PBEsol predicts that H4FeO2Cl2 (space group C2/m) has a cell volume per atom of 12 Å3/atom. In the lab, it shows a volume of 12.06 Å³/atom (diffraction). rev-vdW-DF2 predicts that PtS2Se2V (space group No. 6) has a net magnetic moment μ of 0.2 μB/atom. PBEsol predicts that ordered Cd0.75Zn0.25O (space group No. 65) has a calculated E_gap of 0.0 eV. As measured, Cd0.75Zn0.25O (alloy, Fm-3m) has an optical gap of 2.8 eV. r2SCAN predicts that As3Pd4Sr2 (space group No. 119) (+0.5% biaxial strain in the (001) plane) has an out-of-plane strain ε⊥ for the (001) orientation of -0.459 %. MACE-MPA-0 (machine-learned potential) predicts that Ba4Pd (space group No. 43) (remark: without LO-TO splitting) has a highest Γ-point phonon frequency of 101 cm^-1. SG4 predicts that CdCuTiSe4 (space group I-4) has a cell volume per atom of 24 Å3/atom. MACE-MPA-0 (machine-learned potential) gives Co5Ga4Mn (space group No. 123) a Hill-averaged shear modulus GH of 86.53 GPa, a Hill-averaged Young's modulus of 222.4 GPa, an elastic constant C11 of 237.9 GPa, an elastic constant C12 of 133.0 GPa, an elastic constant C13 of 137.6 GPa and an elastic constant C33 of 261.4 GPa. PET-OMAD-S (machine-learned potential) predicts that famatinite Cu3S4Sb (space group No. 121) has a cell volume per atom of 19 Å3/atom. Measurements on Cu3S4Sb (I-42m) find a volume of 19.55 Å³/atom (diffraction).